DFT results

rhombohedral AlFeLa<sub>2</sub>O<sub>6</sub> [R-3] (+2.4% uniaxial deformation along [1-100]) was studied in GGA-PBEsol (remark: doubtful: the cells may be in different spin or electronic states, so their differences needn't come from the stated change), where its highest spin magnetic moment among all atomic sites equals 3.956 Bohr magnetons, its E(ε) − E(0) equals 3.269 meV atom⁻¹ and its σ<sub>uniaxial</sub> (tensile > 0) equals 5.571 GPa.
orthorhombic Li<sub>2</sub>MnSiO<sub>4</sub> (dilithium manganese silicate) [Fmm2] (ε<sub>biax</sub> = +1% in the (100) plane) was studied in GGA-PBE, where its highest spin magnetic moment among all atomic sites equals 4.749 Bohr magnetons.
Within PBE+U, tetragonal CrTaO<sub>4</sub> (chromium(III) tantalate) [I4<sub>1</sub>md] is found to have a highest spin magnetic moment among all atomic sites of 2.818 Bohr magnetons.
CdCl2-type cobaltous chloride (-1.6% uniaxial deformation along [11-20]) was studied in PBE+rVV10L, where its highest spin magnetic moment among all atomic sites equals 2.520 Bohr magnetons. As measured, unstrained CoCl2 (rhombohedral, R-3m) has an ordered moment of 3.1 μB (for Co, neutron diffraction).
orthorhombic Br<sub>2</sub>Cr<sub>2</sub>OS [Pmm2] was studied in HSEsol, where its highest spin magnetic moment among all atomic sites equals 3.112 Bohr magnetons.
monoclinic CrLiO<sub>6</sub>Si<sub>2</sub> [C2/c] (antiferromagnetic order between adjacent (001) planes) was studied in r²SCAN, where its highest spin magnetic moment among all atomic sites equals 2.377 Bohr magnetons and its energy relative to the FM-initialized state equals -2.64 meV per Cr atom. Experimentally, CrLiO6Si2 (monoclinic pyroxene, low-temperature, P21/c) has an ordered moment of 2.06 μB (powder, for Cr, neutron diffraction).
Within r²SCAN, monoclinic CrFeLu<sub>2</sub>O<sub>6</sub> [P2<sub>1</sub>/c] is found to have a highest spin magnetic moment among all atomic sites of 4.080 Bohr magnetons.
Within revTPSS, orthorhombic CdO<sub>3</sub>V [Cmmm] is found to have a highest spin magnetic moment among all atomic sites of 1.020 Bohr magnetons.
rhombohedral MnSnO<sub>3</sub> (manganese metastannate) [R3c] ((0001) plane strained biaxially by -4.5%, remaining dimensions unchanged) was studied in GGA-PBEsol, where its highest spin magnetic moment among all atomic sites equals 4.227 Bohr magnetons, its E(ε) − E(0) equals 73.00 meV atom⁻¹ and its average in-plane stress (tensile positive) equals -23.83 GPa.
Within r²SCAN, an isolated sheet of SSeV is found to have a highest spin magnetic moment among all atomic sites of 1.129 Bohr magnetons.
Within r²SCAN, hexagonal MnSe (manganese monoselenide) [P6<sub>3</sub>/mmc] (+1% uniaxial deformation along [0001]) is found to have a highest spin magnetic moment among all atomic sites of 4.223 Bohr magnetons, an E(ε) − E(0) of 0.535 meV atom⁻¹ and a σ<sub>uniaxial</sub> (tensile > 0) of 1.126 GPa.
monoclinic As<sub>2</sub>MnNiS<sub>6</sub> [C2] was studied in rev-vdW-DF2, where its highest spin magnetic moment among all atomic sites equals 1.441 Bohr magnetons.